Simulation summary

When LiBaAs in No. 187 is calculated with HSE06@PBE, the calculated min. direct gap is 1.236 eV.
When zinc-blende CdSe in No. 216 (+2.4% biaxial strain in the (111) plane, other dimensions held) is calculated with DFT-PBEsol, the average nearest-neighbour interatomic distance is 2.669 Å, the minimum first-shell distance around Cd is 2.669 Å and the maximum distance from Cd to its first-shell neighbors is 2.683 Å.
We ran AM05 on TaW2N3 in No. 189 (remark: doubtful) and found that its electronic density of states near the Fermi level (within about 0.2 eV) is 0.453 states/eV per atom.
We ran rigid-ion Morse (force field) on TiSiO4 in No. 119 (remark: without LO-TO splitting) and found that its top zone-centre optical mode is 1057 1/cm.
We ran DFT-PBEsol on Ta2VCN2 in No. 38 and found that its atomic volume is 10.9 Å3/atom.
We ran PET-OMAD-S (machine-learned potential) on MgCd2Te3 in No. 156 and found that its bulk modulus K is 38 GPa.
When GeC in No. 166 is calculated with DFT-PBEsol, the a-axis lattice constant is 3.221 Å, the unit-cell parameter c is 16.37 Å, the mass per unit volume is 5.734 g/cm³, the average nearest-neighbour interatomic distance is 1.778 Å, the minimum first-shell distance around Ge is 1.995 Å and the maximum distance from Ge to its first-shell neighbors is 1.995 Å.
We ran DFT-PBEsol on Ga2AlSb3 in No. 119 and found that its lowest ω_opt(Γ) (< 0 if imaginary) is 48.31 1/cm, its orientation-averaged phonon thermal conductivity at 300 K is 28.02 W/(m·K), its lattice thermal conductivity κ_⊥ (normal to c) at 300 K is 31.02 W/(m·K) and its isotropic average of the lattice thermal conductivity tensor at 300 K in the absence of isotopic disorder is 28.67 W/(m·K).
We ran DFT-PBEsol on K2S in No. 225 and found that its Voigt–Reuss–Hill shear modulus is 10.14 GPa, its isotropic Young's modulus in the Voigt–Reuss–Hill (VRH) scheme is 26.16 GPa, its C11 is 36.74 GPa, its C12 is 12.69 GPa and its C44 is 9.05 GPa.
In the lab, unstrained LaRu2Si2 (ThCr2Si2 type, I4/mmm) shows a band gap of 0 eV (a metal, no gap). When LaRu2Si2 in No. 139 (on the lattice of LaNi2Si2) is calculated with DFT-PBEsol, the calculated E_gap is 0.00 eV.
When Au (Fm-3m) is measured, the volume is 16.96 Å³/atom (diffraction). When face-centered cubic Au is calculated with DFT-PBEsol, the atomic volume is 17.0 Å3/atom.
When MoCoAgCu in No. 119 (on the lattice of MoCoNiCu) is calculated with DFT-PBE, the magnetic moment is 0.00 μB/atom.